Crystal; Space group; System; observed; Method; Remark; Result
C5H8Te3; C2/c; at p = 2 GPa; -; r2SCAN+rVV10; -; calculated minimum direct energy gap 0.817 eV
Mn-Co-Mg compound Mn2CoMg; F-43m; -; -; PBEsol; not the ground state; lowest ω_opt(Γ) (< 0 if imaginary) 136.8 cm-1
C5H5NO3S; P21/c; at p = 6 GPa; -; rMS-RPBEl; -; calculated Eg 3.05 eV
Hf3Zr3AgSb2; P-62m; -; -; TPSS; doubtful: it includes the strain energy of another functional's geometry; ΔHf -0.44 eV atom⁻¹
CdTe (cadmium(II) telluride); Pnma; -; "CdTe (F-43m): shear modulus = 13.9 GPa (polycrystal); CdTe (cubic, F-43m): Young's modulus = 36.52 GPa; CdTe (zincblende, F-43m): Poisson's ratio = 0.41, longitudinal speed of sound = 3.35 km/s, transverse speed of sound = 1.7 km/s (300 K)"; optB88-vdW; -; "Hill-averaged shear modulus GH 9.35 GPa; Hill Young's modulus EH 24.26 GPa; Voigt-Reuss-Hill Poisson ratio ν_VRH 0.297; longitudinal sound velocity vl (polycrystalline) 2.358 km s⁻¹; aggregate shear-wave velocity VS 1.266 km s⁻¹"
Fe-Co compound Fe2Co; P-3m1; -; -; PBEsol; -; magnetic moment per atom 2.27 μB/atom
SrPb3Ti4O12 (strontium lead titanium oxide); Amm2; -; -; PBEsol; -; directional harmonic mean hole mass ⟨1/mh*⟩⁻¹ 0.597 mₑ
Zn-Y-Pd compound ZnY2Pd3; P4/mmm; -; -; PET-OMat-S (machine-learned potential); -; mean atomic volume 19.3 Å³ per atom
MgIrRuFeC; Pmmm; -; -; r2SCAN+rVV10; not the ground state; "DOS near EF (about ±0.2 eV) 0.488 states/eV per atom; spin polarization around the Fermi energy -61.33 %; maximum local spin moment 2.687 Bohr magnetons"
TiW; P42/mmc; -; -; LDA; doubtful: it includes the strain energy of another functional's geometry; ΔHf -0.04 eV atom⁻¹
VNb2WSe8 (vanadium niobium tungsten selenide); Pmm2; -; -; LDA; -; "DOS near EF (about ±0.4 eV) 0.609 states/eV per atom; maximum local spin moment 0.745 Bohr magnetons"
Cu3PS4; P-43m; -; -; vdW-DF-cx; -; lowest ω_opt(Γ) (< 0 if imaginary) 50.53 cm-1
CaO (calcia); P63mc; -; CaO (rock salt, Fm-3m): density = 3.3453 g/cm³ (299 K, X-ray density); r²SCAN; -; "D_calc 2.611 g/cc; average nearest-neighbor distance 2.257 Å; lattice parameter a 3.747 Å; lattice constant c 11.73 Å; ⟨d⟩ from the Ca site to its 4 NNs 2.264 Å"
Ir-Ru-Ag compound IrRu4Ag; P3m1; -; -; MACE-MPA-0 (machine-learned potential); -; ΔHf 0.13 eV atom⁻¹
C16H20S2; P-1; at 4 GPa; -; r2SCAN+D3(BJ); without LO-TO splitting; highest optical phonon frequency at Γ 3231 cm-1
C3H5AuClN; P21/m; -; -; optB88-vdW; doubtful; me* 2.27 mₑ
BaMgO2 (barium magnesium oxide); P4/mmm; -; -; PBEsol; -; ΔHf -2.09 eV atom⁻¹
Co-Fe compound CoFe; P-3m1; -; CoFe (wairauite, Pm-3m): density = 8.23 g/cm³ (calculated from X-ray cell); r²SCAN; not the ground state; "D_calc 8.391 g/cc; average nearest-neighbor distance 2.465 Å; lattice parameter a 2.495 Å; lattice constant c 8.426 Å; ⟨d⟩ from the Fe site to its 12 NNs 2.547 Å"
La2Al2Pb3Ge (lanthanum aluminum lead germanide); P3m1; -; -; LDA; -; calculated Eg 0.00 eV
AuCl3 (gold trichloride); P21/c; at p = 1.5 GPa; -; GW (G0W0@PBEsol); -; calculated Eg 2.58 eV
CuCr2SnO6 (copper chromium tin oxide); R3; -; -; BEEF-vdW; -; magnetic moment per atom 0.50 μB/atom
Ti-Ta-Cr compound Ti2TaCr; P4/mmm; -; -; r²SCAN; -; ΔHf 0.16 eV atom⁻¹
La2Co2Si (lanthanum cobalt silicide); R-3m; -; -; PBEsol; without LO-TO splitting; highest optical phonon frequency at Γ 395 cm-1
BaSrRhGe (barium strontium rhodium germanide); R3m; (0001) biaxial strain, ε = -3%; -; SG4; -; "DOS near EF (about ±0.2 eV) 1.032 states/eV per atom; total energy per atom referenced to zero strain 18.55 meV/atom; mean in-plane stress (negative in compression) -3.058 GPa"
FeCo2B (iron cobalt boride); Pnma; +1% equibiaxial strain in (100), other strain components zero; -; r²SCAN; -; "DOS near EF (about ±0.4 eV) 0.678 states/eV per atom; spin polarization around the Fermi energy -59.35 %; maximum local spin moment 2.783 Bohr magnetons"
C5H11NO2; P21/c; at p = 6 GPa; -; rVV10; -; lowest ω_opt(Γ) (< 0 if imaginary) 39.11 cm-1
manganese aluminium boride MAB phase; -; (001) biaxial strain, ε = +1.2%; unstrained Mn2AlB2 (Cmmm): ordered moment = 0.71 μB (for Mn, at 1.6 K, by neutron diffraction); r2SCAN+rVV10; -; "DOS near EF (about ±0.2 eV) 0.322 states/eV per atom; spin polarization around the Fermi energy 55.16 %; maximum local spin moment 0.552 Bohr magnetons"
LaYMn2Al6; Fm-3m; -; -; r²SCAN; -; ΔHf -0.24 eV atom⁻¹
Ag-In compound Ag3In2; Fddd; -; -; LAK; -; DOS near EF (about ±0.2 eV) 0.297 states/eV per atom
Ca-Au-In compound CaAuIn; Pnma; at p = 2 GPa; CaAuIn (Pnma) at ambient pressure: volume = 23.72 Å³/atom (diffraction); PBEsol; -; mean atomic volume 22.7 Å³ per atom
MoPt; Pmma; +3% biaxial strain in the (001) plane, other dimensions held; -; HSEsol; -; "DOS near EF (about ±0.2 eV) 0.512 states/eV per atom; avg. Fermi velocity vF 4.693 10⁵ m/s"
Pt-Cu-Ga compound Pt2Cu2Ga; R-3m; -; -; HSE06; -; DOS near EF (about ±0.2 eV) 0.425 states/eV per atom